Simulation summary

Task: estimate the r2SCAN result for NbMn₂Rh₃ (P-6m2, no. 187).
Answer: maximum local magnetic moment 3.84 μ_B, magnetisation μ0M 0.00 T, absolute value of the spin polarization at EF 0.00 % and ferromagnetic stabilization energy relative to the lowest competing magnetic order -230 meV per magnetic atom

Task: estimate the r2SCAN result for Ca₆La₂NiMn₃Ge₄O₂₄ (R-3, no. 148).
Answer: maximum local magnetic moment 2.47 μ_B, magnetisation μ0M 0.30 T and ferromagnetic stabilization energy relative to the lowest competing magnetic order 5 meV per magnetic atom

Q: What does r²SCAN+U give for CuGaCrO₄ (C2/c, no. 15)?
A: The maximum local magnetic moment is 2.41 μ_B, the magnetisation μ0M is 0.33 T and the ferromagnetic stabilization energy relative to the lowest competing magnetic order is -66 meV per magnetic atom.

Task: estimate the r2SCAN result for Mn₁₃Ir₇ (P4/m, no. 83).
Answer: maximum local magnetic moment 3.71 μ_B, magnetisation μ0M 0.49 T, absolute value of the spin polarization at EF 36 % and ferromagnetic stabilization energy relative to the lowest competing magnetic order -390 meV per magnetic atom

Q: What does r2SCAN give for GdY₃RuI₅ (Aem2, no. 39) (remark: the magnetic order is undecided)?
A: The maximum local magnetic moment is 7.07 μ_B, the magnetisation μ0M is 0.00 T and the ferromagnetic stabilization energy relative to the lowest competing magnetic order is 0.0 meV per magnetic atom.

Task: estimate the r2SCAN result for Sr₃RuO₅ (P4/mbm, no. 127) (remark: the magnetic order is undecided).
Answer: maximum local magnetic moment 1.10 μ_B, magnetisation μ0M 0.18 T, absolute value of the spin polarization at EF 100 % and ferromagnetic stabilization energy relative to the lowest competing magnetic order 0.0 meV per magnetic atom

Q: What does r²SCAN+U give for Mn5O8 (R-3)?
A: The maximum local magnetic moment is 3.36 μ_B, the magnetisation μ0M is 1.60 T and the ferromagnetic stabilization energy relative to the lowest competing magnetic order is 22.4 meV per magnetic atom.
In experiments on Mn5O8 (C2/m), the ordered moment is 2.4 μB (for Mn, 9 K, neutron powder diffraction).

Q: What does r2SCAN give for Sr3YFeN4 (P21/m)?
A: The maximum local magnetic moment is 2.22 μ_B, the magnetisation μ0M is 0.00 T and the ferromagnetic stabilization energy relative to the lowest competing magnetic order is -8 meV per magnetic atom.